1. PrSmO2Te (space group P4/nmm), temperature: 300: DFT-r2SCAN lattice thermal conductivity in its best direction at 300 K by the Boltzmann equation in r2SCAN 8.18 W/(m K), mean lattice thermal conductivity with one isotope of each element at 300 K by the Boltzmann equation in r2SCAN 6.41 W/(m K), share of the heat-carrying phonons' scattering that is by four-phonon collisions at 300 K by the Boltzmann equation in r2SCAN 11 %, free path beyond which half of the heat is carried at 300 K by the Boltzmann equation in r2SCAN 12.0 nm
2. NpSbO6 (space group R-3): DFT-PBEsol theoretical band gap 0.88 eV
3. Li4AgH3 (space group P3m1): vdW-DF3-opt2 formation energy -0.38 eV/atom
4. Y2Os (space group I4/mmm): DFT-r2SCAN formation energy -0.24 eV/atom
5. Cs3GeI3Br2 (space group Pmm2): r2SCAN+rVV10 volume 41.8 Å³/atom
6. PbClF (space group F-43m): DFT-PBEsol (remark: without LO-TO splitting) highest zone-center phonon frequency 200 cm-1
7. NaAuTe2 (space group C2/m): r2SCAN+rVV10 volume 30.3 Å³/atom
8. Ba(N3)F (space group P4/nmm): DFT-r2SCAN density 3.97 g/cm³, energy above competing phases 58 meV/atom, cohesive energy 4.86 eV/atom
9. LuRh2In (space group Fm-3m): r2SCAN+rVV10 net magnetic moment 0.00 μB/atom
10. In3AsSe2S (space group Cm): DFT-r2SCAN mean electron effective mass 0.15 m_e
11. Sr2YN2 (space group R-3m): DFT-PBEsol net magnetic moment 0.00 μB/atom
12. NbAlB2 (space group P-6m2): DFT-r2SCAN net magnetic moment 0.00 μB/atom
13. YRu3Si2 (space group P6/mmm): DFT-r2SCAN (remark: the magnetic order is undecided) net magnetic moment 0.15 μB/atom
14. NbMnGe (space group P-62m): DFT-r2SCAN largest atomic moment 3.28 μB, magnetisation 0.00 T, size of the spin polarisation at Fermi level 0.0 %, lead of parallel spins over the best other order -38 meV per magnetic atom
15. BiHfCl6 (space group P-1): r2SCAN+rVV10 formation energy -1.67 eV/atom
16. LiZnN (space group P42/mmc): rev-vdW-DF2 theoretical band gap 0.00 eV; vs observed: LiZnN (F-43m): band gap 1.91 eV (at an unstated temperature)
17. AgCdBr3 (space group R-3): DFT-HSE06 theoretical band gap 3.23 eV
18. ZnBN (space group P-6m2): r2SCAN+rVV10 width of the clear window above the lowest plasmon 0.44 eV, width of the hyperbolic range of photon energy 0.27 eV, chroma C* 28, lightness L* 48, redness a* -12, yellowness b* -25
19. SrZnN (space group P4/nmm): DFT-r2SCAN least plasma energy over polarisations 0.97 eV, share of sunlight that a flat surface absorbs 64 %, plasmonic quality −ε1/ε2 at 633 nm 0.00, reflectance at 633 nm 24 %, transmittance of daylight through a film 10 nm thick 59 %
20. Li2Cd2In (space group R-3m): DFT-r2SCAN net magnetic moment 0.00 μB/atom
21. LiBaLuO3 (space group Cmcm): r2SCAN+rVV10 volume 13.9 Å³/atom
22. ZrPd5H3 (space group P4/mmm): a learned potential, which relaxed it where DFT didn't volume, as a learned potential alone relaxes it 11.02 Å³ per atom, formation energy, as a learned potential alone relaxes it -0.353 eV per atom, energy above rivals, as a learned potential alone relaxes it 95 meV per atom
23. UTc3C (space group Pm-3m): DFT-PBEsol shear modulus 125 GPa, Young's modulus 326 GPa
24. Sr2MgWO6 (space group I4/m): DFT-r2SCAN (remark: without LO-TO splitting) highest zone-center phonon frequency 853 cm-1; vs observed: highest zone-centre phonon 857 cm⁻¹ (powder, Raman)
25. Li3La (space group Cmcm), element: La: PBEsol, harmonic lowest optical phonon at Γ (negative if imaginary) by PBEsol 26 cm⁻¹, highest phonon at Γ without the LO shift by PBEsol 322 cm⁻¹, lowest phonon among the waves that double the cell (negative if imaginary) by PBEsol -43 cm⁻¹, most imaginary phonon (negative, or 0 if there is none) by PBEsol -43 cm⁻¹, top of the phonon spectrum by PBEsol 324 cm⁻¹
26. Rb2LiVO4 (space group Cc): DFT-HSE06 theoretical band gap 5.59 eV; vs observed: Rb2LiVO4 (Cmc21): optical gap 3.8 eV (at an unstated temperature, by diffuse reflectance, on a polycrystalline sample)
27. BaIr2P2 (space group I4/mmm): DFT-PBEsol formation energy -0.90 eV/atom
28. Y2ScS2 (space group I4/mmm): DFT-r2SCAN density 4.21 g/cm³, cohesive energy 5.42 eV/atom, states at Fermi level 0.666 per eV per atom
29. Ag3SeI (space group Cc): DFT-PBE formation energy -0.10 eV/atom
30. Na2C2O4 (space group I41/amd): DFT-HSE06 theoretical band gap 6.18 eV
31. Ba3In2O6 (space group I4/mmm): DFT-r2SCAN theoretical Kane energy of the transition across the least direct gap 3.43 eV
32. RbNaPb2O3 (space group R32): DFT-r2SCAN hole mass in the heaviest direction 5.71 mₑ, density-of-states mass of the holes 1.19 mₑ, holes' distance to the next band at their edge 1.22 eV, holes' least distance to the next band, among the states near their edge 1.12 eV